First-principles data

Crystal, Symmetry, Case, experimental value, Method, Remark, Mean atomic volume [Å3/atom]
Pb2Ir, Fm-3m, -, -, PET-OMAD-S (machine-learned potential), -, 23.9
MoCrGe2O4, R-3m, 1/1 superlattice, -, PET-OMat-S (machine-learned potential), doubtful: it relaxed to a cell whose proportions differ from the given one's by over 8%, 13.6
ZrPtNiCd, F-43m, -, -, PBEsol, -, 16.3
InScTe2, P-3m1, 1/1 superlattice, -, PET-OMat-S (machine-learned potential), -, 31.7
beta-mercury sulfide, F-43m, -, volume 25.05 Å³/atom (diffraction), r2SCAN, -, 26.2
Al4Au3Ba2As, P-4m2, -, -, r2SCAN, -, 22.7
Ta2LiNaO6, R3, 1/1 superlattice, -, SevenNet-l3i5 (machine-learned potential), -, 11.7
Al3Ta4Si3, P2/m, 1/1 superlattice, -, PET-OMat-S (machine-learned potential), -, 15.8
ordered YSi1.5Ge1.5, C2/m, 2/2 superlattice, -, r2SCAN+SOC, -, 19.8
Nb2V2Pt, P2/c, 2 + 2 superlattice, -, r2SCAN, -, 15.5
HgZnBa2O4, P21/m, 2/2 superlattice, -, r2SCAN, -, 23.1
TaCdZnN3, Cm, 1/1 superlattice, -, PET-OMAD-S (machine-learned potential), -, 13.7
Al2Ni4IrRuC, P4mm, 1/1 superlattice, -, r2SCAN, -, 11.6
Nb5Ta, P-3m1, -, -, PBEsol, -, 17.5
Sn2In2AuSb, P2/m, 1/1 superlattice, -, PET-OMat-S (machine-learned potential), -, 28.9
BiTaO4 (bismuth tantalate), P2/c, -, BiTaO4 (Pnna): volume 13.72 Å³/atom (diffraction), r2SCAN, -, 13.4